At the HSE06+D3 level, ordered ZnTe0.5Se0.5 [P-4m2] shows a calculated least direct gap of 2.03 eV, a calculated band gap with spin-orbit coupling of 1.78 eV, a density of 5.65 g/cm³ and an energy above competing phases of 24 meV/atom. In experiments on ZnTe0.5Se0.5 (alloy, F-43m), the band gap is 2.3 eV and the band gap is 2.12 eV.
According to r2SCANh, the calcium tin telluride Ca3SnTe4 [R-3m] has a calculated least direct gap of 2.12 eV, a calculated band gap with spin-orbit coupling of 1.88 eV, a density of 4.76 g/cm³ and an energy above competing phases of 25 meV/atom.
At the HSE06 hybrid DFT level, TlMgF3 [Pm-3m] shows a calculated least direct gap of 5.40 eV, a calculated band gap with spin-orbit coupling of 5.07 eV, a density of 6.83 g/cm³ and an energy above competing phases of 16 meV/atom.
According to HSE06 hybrid DFT, cubic mercuric fluoride has a calculated least direct gap of 2.90 eV and a calculated band gap with spin-orbit coupling of 2.47 eV.
At the HSE06 hybrid DFT level, tetragonal lanthanum vanadate [I41/amd] shows a calculated least direct gap of 4.60 eV.
According to HSE06 hybrid DFT, ordered SnTe0.25S0.75 [Pm] has a calculated least direct gap of 1.07 eV and a calculated band gap with spin-orbit coupling of 0.66 eV.
At the HSE06 hybrid DFT level, the zirconium titanium oxide ZrTi2O6 [P1] shows a calculated least direct gap of 4.44 eV, a calculated band gap with spin-orbit coupling of 4.44 eV, a density of 4.83 g/cm³ and an energy above competing phases of 46 meV/atom. In experiments on ZrTi2O6 (srilankite, Pbcn), the density is 4.77 g/cm³.
At the HSE06 hybrid DFT level, Ruddlesden–Popper TiLaKO4 shows a calculated least direct gap of 4.26 eV, a calculated band gap with spin-orbit coupling of 4.12 eV, a density of 4.86 g/cm³ and an energy above competing phases of -10 meV/atom. When it is measured, the band gap is 4.09 eV (powder).
At the HSE06 hybrid DFT level, SrB2S4 [R-3] shows a calculated least direct gap of 3.84 eV.
According to HSE06 hybrid DFT, praseodymium gallate [Pnma] (remark: 4f levels left out) has a calculated least direct gap of 5.64 eV and a calculated band gap with spin-orbit coupling of 5.60 eV.
At the HSE06 hybrid DFT level, the silver cadmium indium selenide AgCd2InSe4 [I-42m] shows a calculated least direct gap of 1.19 eV and a calculated band gap with spin-orbit coupling of 1.11 eV.
According to HSE06 hybrid DFT, beta-lithium gallate has a calculated least direct gap of 5.09 eV and a calculated band gap with spin-orbit coupling of 5.09 eV. As measured, it has an optical gap of 5.6 eV (at an unstated temperature, on a sample made by ion exchange) and a band gap of 5.2 eV.
At the HSE06 hybrid DFT level, NaTlBaO3 [C2/c] shows a calculated least direct gap of 2.40 eV.
At the HSE06 hybrid DFT level, ZnCd2Te2Se [Cmc21] shows a calculated least direct gap of 1.67 eV, a calculated band gap with spin-orbit coupling of 1.44 eV, a density of 5.60 g/cm³ and an energy above competing phases of 33 meV/atom.
At the HSE06 hybrid DFT level, 3C-silicon carbide shows a calculated least direct gap of 5.72 eV, a density of 3.24 g/cm³ and an energy above competing phases of -275 meV/atom. In experiments on it, the smallest direct gap is 6.0 eV (3C, 298 K) and the density is 3.2 g/cm³ (β, powder).
According to HSE06 hybrid DFT, double perovskite HoBa2SbO6 (remark: 4f levels left out) has a calculated least direct gap of 5.72 eV.
At the HSE06 hybrid DFT level, the copper molybdenum oxide Cu6MoO8 [Pm-3] shows a calculated least direct gap of 2.66 eV, a density of 6.22 g/cm³ and an energy above competing phases of 167 meV/atom.
At the HSE06 hybrid DFT level, nickel tellurite [Pnma] shows a calculated least direct gap of 3.83 eV, a density of 6.68 g/cm³ and an energy above competing phases of 58 meV/atom.
At the HSE06 hybrid DFT level, the tantalum molybdenum oxide Ta12MoO33 [C2] shows a calculated least direct gap of 4.17 eV, a density of 7.32 g/cm³ and an energy above competing phases of -19 meV/atom.
At the HSE06 hybrid DFT level, NbPrSrBaO6 [P-1] (remark: 4f levels left out) shows a calculated least direct gap of 4.73 eV.
According to HSE06 hybrid DFT, BeGeN2 [Pna21] has a calculated least direct gap of 5.03 eV and a calculated band gap with spin-orbit coupling of 5.03 eV. In experiments on BeGeN2 (Pmc21), the band gap is 4.9 eV (powder, diffuse reflectance).
At the HSE06 hybrid DFT level, TaPr3O4Br6 [P63/m] (remark: 4f levels left out) shows a calculated least direct gap of 4.17 eV.
According to HSE06 hybrid DFT, Zn2ScSbO6 [R3] has a calculated least direct gap of 4.53 eV and a calculated band gap with spin-orbit coupling of 4.52 eV.
According to HSE06 hybrid DFT, calcium titanate [Amm2] has a calculated least direct gap of 4.16 eV and a density of 4.01 g/cm³. Experimentally, CaTiO3 (Pnma) has a density of 4.1 g/cm³ (293 K). Experimentally, CaTiO3 (orthorhombic perovskite, Pnma) has a smallest direct gap of 3.5 eV (Gamma-Gamma, approximate).
At the HSE06 hybrid DFT level, ZnCN2 [I-42d] shows a calculated least direct gap of 5.30 eV.
According to HSE06 hybrid DFT, AgMgGaTe3 [I-42d] has a calculated least direct gap of 1.72 eV.
According to HSE06 hybrid DFT, the thallium barium selenide Tl2BaSe2 [R-3m] has a calculated least direct gap of 2.13 eV.
At the HSE06 hybrid DFT level, Na8ZrO6 [R-3] shows a calculated least direct gap of 4.47 eV and a calculated band gap with spin-orbit coupling of 4.35 eV.
At the HSE06 hybrid DFT level, Li3Sb [Fm-3m] shows a calculated least direct gap of 3.03 eV and a calculated band gap with spin-orbit coupling of 0.98 eV. Measurements on Li3Sb (Fm-3m) find a band gap of 1.25 eV (β). Measurements on Li3Sb (Fm-3m) find a smallest direct gap of 3.1 eV (film, optical).
At the HSE06 hybrid DFT level, Bi2Se2S [Pnma] shows a calculated least direct gap of 1.54 eV and a calculated band gap with spin-orbit coupling of 1.01 eV.
According to HSE06 hybrid DFT, Sr3Ta4O12F2 [R-3m] has a calculated least direct gap of 5.26 eV and a calculated band gap with spin-orbit coupling of 4.88 eV.
According to HSE06 hybrid DFT, Ba2SbI [R-3m] has a calculated least direct gap of 1.60 eV.